Task: estimate the DFT (r2SCAN) result for Y2NbN3 (P63/mmc).
Answer: bulk modulus 217 GPa

Q: What does r2SCAN+rVV10 give for Ga7AsN8 (Cmc21)?
A: The density is 5.87 g/cm³, the energy above competing phases is 66 meV/atom and the cohesive energy is 4.48 eV/atom.

Task: estimate the r2SCAN+rVV10 result for Li2Ge2TeSe2 (R-3m).
Answer: lowest optical vibration at Γ -70 cm⁻¹ and highest vibration at Γ, with the longitudinal shift 365 cm⁻¹

Task: estimate the an independent-particle absorption spectrum (r2SCAN, shifted to HSE06's gap) result for Al6Au5HgMg11LiO24 (P-1).
Answer: calculated height of the onset of absorption above the band gap 0.04 eV, birefringence at 589 nm 0.460 and refractive index at 589 nm 2.42

Task: estimate the DFT (r2SCAN) result for PON (Cc).
Answer: density 2.88 g/cm³, energy above competing phases 30 meV/atom and cohesive energy 4.91 eV/atom

Task: estimate the an optimally tuned hybrid (PBE-based) result for ReMoCaKO8 (P2/c).
Answer: tuned share of exact exchange at short range 22.2 % and spread of the Wannier function that it's tuned on 1.11 Å²

Q: What does hybrid DFT (HSE06) give for ordered Bi2Te1.5S1.5 (R3m) (remark: without spin-orbit coupling)?
A: The calculated band gap is 0.73 eV.
Experiment gives Bi2Te1.5S1.5 (alloy, R-3m) a band gap of 0.2 eV (ARPES at 10-80 K).

Task: estimate the DFT-LDA result for TiZr5N6 (P-3m1) (compare: mixture).
Answer: volume in LDA 11.17 Å³ per atom and formation energy in LDA -2.117 eV per atom

Q: What does DFT (r2SCAN) give for InNaTe2 (R-3m) (carriers: electrons, per-atom: 0.1)?
A: The superconducting temperature with 0.1 electrons per atom in r2SCAN is 0.4 K, the superconducting temperature by anisotropic theory with 0.1 electrons per atom in r2SCAN is 0.5 K, the electron-phonon coupling λ with 0.1 electrons per atom in r2SCAN is 0.41 and the logarithmic mean energy of the phonons that couple with 0.1 electrons per atom in r2SCAN is 8.7 meV.

Task: estimate the r2SCAN+rVV10 result for Be2CdTe3(110) surface (Cc).
Answer: surface energy 0.45 J/m2

Q: What does DFT (r2SCAN) give for IrBiSe (P213)?
A: The volume is 21.3 Å³/atom.

Task: estimate the DFT (r2SCAN) result for Ti9Ge2N8 (P-3m1).
Answer: ratio of the second-greatest to the greatest of the three principal plasma energies 1, share of sunlight that a flat surface absorbs 33 %, transmittance of daylight through a film 10 nm thick 37 %, plasmonic quality −ε1/ε2 at 800 nm 1.05, reflectance at 800 nm 72 % and contrast of the reflectance between polarisations at 800 nm 5 points